First-principles data

Calculations on Ni4Cu3Sn7 in P3m1 with MACE-MPA-0 (machine-learned potential) yield a formation energy of 0.22 eV atom⁻¹.

With Buckingham (force field), we obtain for TiO2 in Fd-3m ((001)-plane biaxial strain: +0.75%) an E(ε) − E(0) of 0.250 meV atom⁻¹ and an average in-plane stress (σxx + σyy)/2 (tensile > 0) of 0.211 GPa.

With DFT-PBE, we obtain for NaW7 in P-4m2 a cell length a of 5.074 Å, a cell length c of 5.141 Å, a density ρ of 16.43 g/cm^3, a mean nearest-neighbour distance of 2.618 Å, a shortest Na–X distance (X in the first shell) of 2.570 Å and a maximum distance from Na to its first-shell neighbors of 3.123 Å.

Calculations on a sheet of InSe (-2% biaxial strain in its plane) with DFT-PBE (remark: without LO-TO splitting) yield a highest optical phonon frequency at Γ of 223 cm^-1.

With DFT-PBE, we obtain for CaMgRb2F6 in Fm-3m (uniaxial strain ε = -1% along [001]) a volume of 15.9 Å^3/atom.

With PET-OMAD-S (machine-learned potential), we obtain for NaSb2 in Fd-3m an incompressibility of 39 GPa.

Calculations on Ba2ZrTiO6 in Amm2 with WC yield a formation energy of -3.45 eV atom⁻¹.

Calculations on IrRhCo8 in P3m1 ((0001)-plane biaxial strain: +1.5%) with MACE-MPA-0 (machine-learned potential) yield a volume of 12.1 Å^3/atom.

With DFT-PBE, we obtain for HgAsSe2 in R-3m a calculated band gap of 0.00 eV.

Experiment gives ZrN (Fm-3m) at ambient pressure a volume of 11.99 Å³/atom (diffraction). Calculations on rocksalt ZrN (under 8 GPa) with optB88-vdW yield a volume of 11.8 Å^3/atom.

With DFT-PBE, we obtain for Pb3S2Se in I4/mmm ((001)-plane biaxial strain: -1%) a calculated min. direct gap of 0.176 eV.

With DFT-PBEsol, we obtain for SrPtZnGa in R3m a volume of 22.2 Å^3/atom.